Sn2ZnAg2Pd5 [R-3m, #166]; r2SCAN meta-GGA; shear modulus 27 GPa; Young's modulus 76 GPa
double perovskite BiNaCs2F6; r2SCAN meta-GGA; shear modulus 19 GPa; Young's modulus 50 GPa
Al2NbTi3 [I4/mmm, #139]; r2SCAN meta-GGA; shear modulus 58 GPa; Young's modulus 152 GPa
TeO3 [P6322, #182], NSP calculation; r2SCAN meta-GGA; shear modulus 118 GPa; Young's modulus 285 GPa
Ta2Nd3N6 [I4/mmm, #139]; DFT (PBE); shear modulus 84.1 GPa; Young's modulus 216 GPa
AlYB4 [Cmmm, #65]; r2SCAN meta-GGA; shear modulus 160.5 GPa; Young's modulus 372 GPa
anatase HfO2; r2SCAN meta-GGA; shear modulus 49 GPa; Young's modulus 136 GPa [observed: HfO2 (P21/c): shear modulus = 109.2 GPa (powder, sonic resonance at room temperature); HfO2 (monoclinic, P21/c): Young's modulus = 240 GPa (298 K)]
CoNi2NaO6 [C2/m, #12]; r2SCAN+rVV10; shear modulus 59 GPa; Young's modulus 148 GPa
ZnLu3N [Pm-3m, #221]; r2SCAN meta-GGA; shear modulus 80 GPa; Young's modulus 190 GPa
Re5OsC2 [P-3m1]; r2SCAN meta-GGA; shear modulus 248 GPa; Young's modulus 621 GPa
InAu2Sc [Fm-3m, #225]; DFT (PBE); shear modulus 23 GPa; Young's modulus 64 GPa
Co2ZrSi2 [I4/mmm, #139]; r2SCAN meta-GGA; shear modulus 125 GPa; Young's modulus 310 GPa
ZnIr2OsV2 [P-4m2, #115]; r2SCAN meta-GGA; shear modulus 92 GPa; Young's modulus 249 GPa
Be3LiNa2As3 [P3m1, #156]; r2SCAN+rVV10; shear modulus 36 GPa; Young's modulus 86 GPa
SnBaAg2S4 [I222, #23]; r2SCAN+rVV10; shear modulus 18 GPa; Young's modulus 46 GPa
Rb2GeAs2 [Ibam, #72]; r2SCAN+rVV10; shear modulus 9 GPa; Young's modulus 23 GPa